First-principles data

Compound  Symmetry  System  lab value  Functional  Remark  Calculated smallest direct gap [eV]
Ir2SbAsSe2  P2_1  -1.5% uniaxial strain parallel to [001]  -  rMGGAC  -  1.990
LiTaIrAl  F-43m  +3% isotropic strain within the (001) plane  -  r2SCAN+D3(BJ)  -  1.374
In4Se3S  R3m  at 0.5 GPa  -  rVV10  doubtful: the gap is so narrow that the bands may be crossed or inverted  0.194
Na3In3SeS5  P31m  at 2 GPa  -  evGW0@r2SCAN  -  3.446
AgYS2  I4_1/amd  -  -  DSH  -  3.787
Cu4Zr2Se3S3  Cm  -3% isotropic strain within the (001) plane  -  LDA  -  0.330
Ga6P2As3Sb  Pmm2  -  -  HSE06  -  1.185
Ga2SeTe2  Cc  -  Ga2SeTe2 (defect zincblende, vacancies without long-range order, F-43m): band gap 1.27 eV (optical transmission and reflectance)  sX-LDA  -  1.715